r²SCAN-L gives MoFeCoPb (F-43m, No. 216) an E<sub>form</sub> of 0.50 eV per atom.
DFT-r2SCAN gives ScAg<sub>3</sub>As<sub>2</sub>O<sub>8</sub> (C2/m, No. 12) a shortest bond length from Sc to its first coordination sphere of 2.101 Å and a maximum distance from Sc to its first-shell neighbors of 2.112 Å.
DFT-PBEsol gives ordered Ti<sub>2</sub>In<sub>0.5</sub>Al<sub>0.5</sub>C (P-6m2, No. 187) a single-crystal elastic constant C33 of 273.0 GPa, a single-crystal elastic constant C44 of 105.1 GPa, a Hill-averaged Poisson ratio of 0.187, a longitudinal wave speed c<sub>L</sub> in a polycrystal of 7.478 km s⁻¹, a transverse wave speed c<sub>T</sub> in a polycrystalline solid of 4.638 km s⁻¹ and a Debye temperature Θ<sub>D</sub> from the average sound velocity of 629.5 K.
DFT-HSE06 gives GeNb<sub>3</sub>C<sub>3</sub>Sn (Pmm2, No. 25) ((001) plane strained biaxially by +1.5%) a calculated band gap E<sub>g</sub> of 0.00 eV.
PBEsol+D3 gives LiLa2CuO2S2 (P-4m2) an E<sub>form</sub> of -2.52 eV per atom.
DFT-PBEsol gives AlN (R3m, No. 160) (-1.6% uniaxial deformation along [0001]) (remark: without LO-TO splitting) a maximum zone-center phonon frequency (no LO-TO splitting) of 858 cm^-1. Experimentally, AlN (F-43m) has a highest zone-centre phonon of 646 cm⁻¹ (film, infrared spectroscopic ellipsometry).
DFT-HSE06 gives ordered Mg<sub>0.4</sub>Cd<sub>0.6</sub>S<sub>0.6</sub>Te<sub>0.4</sub> (R3m, No. 160) (uniaxial [11-20] strain of +1.6%, laterally clamped) a minimum optical phonon frequency ω<sub>min</sub> at the Γ point (imaginary modes negative) of 27.14 cm^-1.
WC predicts that CaZnGe (F-43m, No. 216) has a V/N of 21.1 Å3/atom.
r²SCAN+rVV10 predicts that Co<sub>4</sub>Ni<sub>2</sub>Pt<sub>3</sub> (C2/m, No. 12) has a V/N of 12.5 Å3/atom.
PET-OMat-S (machine-learned potential) gives Nb<sub>2</sub>Cr<sub>3</sub>Mo (R-3m, No. 166) (+1% biaxial (0001) strain at constant perpendicular cell length) (remark: without LO-TO splitting) a maximum zone-center phonon frequency (no LO-TO splitting) of 363 cm^-1.
PET-OMat-S+D3(BJ) (machine-learned potential) predicts that ordered Ba<sub>0.5</sub>Ca<sub>0.5</sub>As (P-6m2, No. 187) (+2% uniaxial deformation along [1-100]) has a strain energy per atom of 1.588 meV/atom and a uniaxial stress σ (positive in tension) of 0.893 GPa.
DFT-PBEsol gives Sn3Si6C (Imm2) (+1% biaxial strain in the (001) plane) a DOS within ~0.2 eV of E<sub>F</sub> of 0.135 states/eV per atom, a strain energy per atom of 1.800 meV/atom and an average of the two in-plane principal stresses (tension taken as positive) of 1.298 GPa.
HSE06+D3(BJ) gives In<sub>2</sub>HfN<sub>2</sub> (R-3m, No. 166) (remark: doubtful: the k-points may have missed a band edge, or a crossing of bands) a calculated E<sub>g</sub>^dir of 0.395 eV.
HSE12 predicts that Ti3Mo3RhCu (R3) has a V/N of 14.9 Å3/atom.
rVV10 gives Al2C (P-3m1) a minimum optical phonon frequency ω<sub>min</sub> at the Γ point (imaginary modes negative) of 271.2 cm^-1.
BEEF-vdW predicts that Ca<sub>3</sub>Zn (P-6m2, No. 187) (remark: doubtful) has a mean Fermi velocity ⟨v<sub>F</sub>⟩ of 2.539 10⁵ m/s.
PET-MAD-S 1.6+D3(BJ) (machine-learned potential) predicts that Cs<sub>2</sub>SnCl<sub>5</sub>I (I4mm, No. 107) has an E<sub>form</sub> of -1.77 eV per atom.
DFT-r2SCAN gives BaRhO<sub>6</sub>I (P312, No. 149) an a-axis lattice constant of 5.235 Å, a lattice constant c of 5.804 Å, a D<sub>calc</sub> of 5.584 g/cm3, an avg. NN distance r<sub>NN</sub> of 2.011 Å, a shortest bond length from I to its first coordination sphere of 1.913 Å and a maximum distance from I to its first-shell neighbors of 1.913 Å.
PBEsol+D3 gives Cd2SrBr6 (P-62m) (remark: doubtful) a m<sub>h</sub>* (harmonic average over directions) of 1.659 m₀.
DFT-PBEsol predicts that In4Se3 (R-3m) has a V/N of 25.4 Å3/atom.
DFT (LDA) gives ordered Ga<sub>0.5</sub>Al<sub>0.5</sub>BP<sub>2</sub> (Amm2, No. 38) (remark: without LO-TO splitting) a maximum zone-center phonon frequency (no LO-TO splitting) of 678 cm^-1.
DFT-HSE06 gives SrCdH<sub>2</sub>O<sub>2</sub>F<sub>2</sub> (Pm, No. 6) a calculated E<sub>g</sub>^dir of 4.958 eV.
r²SCAN+SOC predicts that MnPd<sub>2</sub>In (Fm-3m, No. 225) has a net spin moment of 1.11 μB/atom.
DFT-HSE06 gives Mn<sub>2</sub>RuC<sub>6</sub>P<sub>6</sub> (P-31m, No. 162) (remark: not the ground state) a V/N of 20.8 Å3/atom.
mBEEF gives RbLiPdF<sub>6</sub> (P312, No. 149) a V/N of 16.2 Å3/atom.
DFT-r2SCAN predicts that SrCaNI (P-3m1) (-1.5% biaxial strain in the (0001) plane) has an a-axis lattice constant of 3.847 Å, a lattice constant c of 15.14 Å, a D<sub>calc</sub> of 4.595 g/cm3, an avg. NN distance r<sub>NN</sub> of 2.740 Å, a shortest bond length from Sr to its first coordination sphere of 2.599 Å and a maximum distance from Sr to its first-shell neighbors of 2.599 Å.
PET-MAD-S 1.6 (machine-learned potential) gives Ta<sub>2</sub>ZrN<sub>3</sub> (P6<sub>3</sub>/mmc, No. 194) a V/N of 11.3 Å3/atom.
DFT-PBEsol predicts that CaAgSi<sub>3</sub> (I4mm, No. 107) has a calculated band gap E<sub>g</sub> of 0.00 eV.
DFT-HSE06 gives ordered Sn<sub>0.125</sub>Ge<sub>0.25</sub>Si<sub>0.625</sub> (Pmm2, No. 25) ((100) plane strained biaxially by -1.2%) a calculated band gap E<sub>g</sub> of 0.68 eV.
rVV10 gives VTi<sub>2</sub>Se<sub>6</sub> (R-3, No. 148) a net spin moment of 0.13 μB/atom.
r²SCAN-L gives FeCoSn<sub>2</sub>Si<sub>2</sub> (C2, No. 5) (remark: doubtful: it includes the strain energy of another functional's geometry) an E<sub>form</sub> of 0.16 eV per atom.
DFT-PBEsol predicts that W2ZnSe4 (Fd-3m) has a DOS within ~0.4 eV of E<sub>F</sub> of 0.911 states/eV per atom, a shear modulus (VRH average) of 16.30 GPa, a Hill-averaged Young's modulus of 46.46 GPa, a single-crystal elastic constant C11 of 124.1 GPa, a single-crystal elastic constant C12 of 93.63 GPa and a single-crystal elastic constant C44 of 17.04 GPa.